DFT (PBEsol) gives a (10-10) surface slab of GaPt₂Y (about 11 Å thick (on the ordered crystal's own axes), with Ni for the outermost Pt) an E_vac − EF of 3.46 eV.

DFT-LDA gives AlV₇ [R-3m, rhombohedral] a density of states N(E) averaged over approximately EF ± 0.4 eV of 1.348 states/eV per atom.

DFT (PBEsol) gives the Zr_Ti defect in Zn₃NbTi₂ [P4/mmm, tetragonal] (1 in 8) a substitution energy of 0.03 eV.

PBEsol+DMFT predicts that the (100) surface of FeAsO4 [Pmn21] (11.6 Å film) (remark: not the ground state) has a calculated band gap Eg of 3.79 eV.

DFT-LDA gives the (100) surface plane of PtCo₂ [Pnma, orthorhombic] (7.7 Å film) a net spin moment of 1.31 μB/atom.

r2SCAN+rVV10 gives the (100) surface plane of Al₃Ni₅ [Pbam, orthorhombic] (4.9 Å film) a density of states N(E) averaged over approximately EF ± 0.2 eV of 0.776 states/eV per atom.

HSE06 hybrid DFT predicts that a (10-10) surface slab of NiCo₅Fe₆ (about 10 Å thick ({211} on the underlying cubic axes)) has a calculated band gap Eg of 0.00 eV.

DFT (PBEsol) predicts that Rh substituting for Ni in Ba3NiO4 [R-3c] (1 in 4) has a net magnetic moment of the simulation cell (spin only) of 5 μB and a highest spin moment of any atom of 1.232 μB.

HSE06 hybrid DFT gives a (100) film of BaCoSi2 (about 10 Å thick (on the ordered crystal's own axes)) an E_vac − EF of 3.07 eV.

HSE06 hybrid DFT gives Na3HS2O8 [P21/c] a lattice parameter a of 8.705 angstrom, a lattice parameter b of 9.686 angstrom, a c lattice constant of 9.199 angstrom and a β (conventional cell) of 108.6 deg. Measurements on Na3HS2O8 (P21/c) find a = 8.648, b = 9.648, c = 9.143 Å (X-ray diffraction, on the paper's own axes).

HSEsol gives the (110) surface plane of Ni₃Co₂ [I4/mmm, tetragonal] (3.4 Å film) (remark: doubtful: it includes the strain energy of another functional's geometry) a surface energy γ of 2.04 J/m2.

optB88-vdW predicts that the (10-11) surface plane of Zn₆Mg₆Ca [P6/mmm, hexagonal] (4.2 Å film) has a density of states N(E) averaged over approximately EF ± 0.2 eV of 0.425 states/eV per atom.

DFT (PBEsol) predicts that the (100) surface plane of Zn₅S₂SeTe₂ [I-4m2, tetragonal] (6.1 Å film) has an electron affinity of 3.78 eV.

DFT (PBEsol) gives Sc5Ir4In [P4/mmm] an incompressibility of 128 GPa.

HSE06 hybrid DFT gives Ga₂InAs₃ [P1, triclinic] a calculated widest gap in the density of states around EF of 0.916 eV and a calculated HOMO-LUMO gap of 0.916 eV.

r2SCAN meta-GGA predicts that the neutral V_Ni defect (next to 4 Cr and 8 Ni) in Ni₆MnCr [P4/mmm, tetragonal] (32-atom cell, from the pure elements) has a formation energy of 2.06 eV.